Calculated properties

Co2AlSi2 in P-3m1 was studied in r2SCAN, where its elastic constant (C11) equals 345 GPa, its elastic constant (C12) equals 99.0 GPa, its elastic constant (C13) equals 113 GPa, its elastic constant (C33) equals 445 GPa, its elastic constant (C44) equals 91.2 GPa and its elastic constant (C14) equals -2.5 GPa.
Within r2SCAN, LaYGe₂ in Pmc2₁ is found to have a net moment of 0.06 μB per atom.
Within HSE06, LiURuO6 in P-31c is found to have a calculated band gap of 2.22 eV.
Within r2SCAN, KAg(NO₃)₂ in P2₁/c is found to have an electron mass (along b) of 1.4 m_e, an electron mass (at 2° from [101]) of 2.9 m_e and an electron mass (at 27° from a) of 5.8 m_e.
Within r2SCAN+rVV10, Ca5MnSe6 in C2/m is found to have an elastic constant (C46) of 8.1 GPa.
Ba₃CaSb₂O₆ in P-3m1 was studied in r2SCAN, where its reflectance (450 nm) equals 14 %, its reflectance (550 nm) equals 25 %, its reflectance (633 nm) equals 35 % and its reflectance (650 nm) equals 36 %.
Within r2SCAN, WRu₄Al₃ in I4/mmm is found to have an energy of formation of -0.67 eV per atom.
Within r2SCAN, RhPdP in F-43m is found to have an interband ε2 (3 eV) of 8.6 and an interband ε2 (5 eV) of 9.2.
U₂Ru₃Si₅ in C2/c was studied in r2SCAN, where its net moment equals 0.00 μB per atom.
Within r2SCAN, Sc₅Co₂Ge in I4/mcm is found to have an energy of formation of -0.38 eV per atom.
C₁₃H₁₁NO₃S in P-1 was studied in r2SCAN+rVV10, where its mean electron mass equals 44.00 electron masses.
RbCo(SO₄)₂ in P-1 was studied in HSE06, where its calculated band gap equals 2.71 eV.
Mn₂Pd₈Sb in C2/m was studied in r2SCAN, where its sizes of spin moments (with spin-orbit coupling, Mn) equals 4.13 μB.
Pd₅CuGe in C2/c was studied in r2SCAN, where its reflectance (450 nm) equals 57 %, its reflectance (550 nm) equals 61 %, its reflectance (633 nm) equals 63 % and its reflectance (650 nm) equals 64 %.
Measurements on Ti2N (P42/mnm) find a formation enthalpy of -397.4 kJ/mol (handbook value quoted as experimental). Ti₂N in P-3m1 was studied in r2SCAN, where its energy of formation equals -1.43 eV per atom.
Ce₃ZnS₆ in Cmc2₁ was studied in HSE06, where its calculated band gap equals 1.34 eV.